ZnCdO$_{2}$ in Pna2$_{1}$, #33, (010)-oriented surface, 10.3 Å thick film | HSEsol | ionization energy 6.68 eV
SrBa$_{2}$SeO$_{6}$ in Fm$\bar{3}$m, #225, (110)-oriented surface, 11.8 Å thick film | r2SCAN+SOC | ionization energy 4.76 eV
Sb$_{2}$S$_{2}$Te in R$\bar{3}$m, #166, atomically thin sheet, 1L nanosheet | rMS-RPBEl | ionization energy 5.74 eV
ZrS$_{2}$I$_{2}$, Br$_\text{I}$ defect in a sheet, 1/12 substitution | r2SCAN | ionization energy 6.38 eV
Ag₂MgSiTe₄ in I-42m, (100)-oriented surface, 6.3 Å thick layer | HSE06 (remark: doubtful: the cells may differ in a second way, such as a distortion that only some of them made, so their differences needn't come from the stated change) | ionization energy 5.86 eV
BeCdHgTe3 in Cm, (010) surface, 10.9 Å film | WC | ionization energy 5.15 eV
ZrSn2S2Se4 in C2/m, sheet, 2 layers | LDA | ionization energy 6.08 eV
Y$_{2}$CaAs$_{2}$ in P4/mbm, #127, (100)-oriented surface, 7.8 Å thick film | v2-sregTM | ionization energy 3.46 eV
PbCaBa in P4/nmm, #129, (100)-oriented surface, 10.5 Å thick film | HSE06 | ionization energy 2.67 eV
SnCu$_{2}$S$_{3}$ in Fdd2, #43, (010)-oriented surface, 5.7 Å thick film | HSE06 | ionization energy 5.56 eV; vs measured: SnCu2S3 (Cc): ionisation energy = 5.18 eV (powder, photoemission yield spectroscopy)
AlGa$_{2}$P$_{2}$Sb in Cm, #8, (010)-oriented surface, 6.0 Å thick film | PBEsol | ionization energy 5.19 eV
Zn$_{3}$MgO$_{4}$ in P2$_{1}$/m, #11, (010)-oriented surface, 4.5 Å thick film | r2SCAN+D3(BJ) | ionization energy 4.63 eV
FrICl₂ in R-3m, (10-10)-oriented surface, 10.9 Å thick layer | LAK | ionization energy 6.12 eV
VAlO3 in P21/m, (100) surface, 4.9 Å film | vdW-DF2 (remark: not the ground state) | ionization energy 4.84 eV
AgYS$_{2}$, (001) thin film, thickness: approx. 12 Å, indexing: ordered cell, substitution: Te for outermost S | OFR2 | ionization energy 5.58 eV
CaLi$_{2}$I$_{4}$ in C2/m, #12, (110)-oriented surface, 13.0 Å thick film | LDA | ionization energy 6.65 eV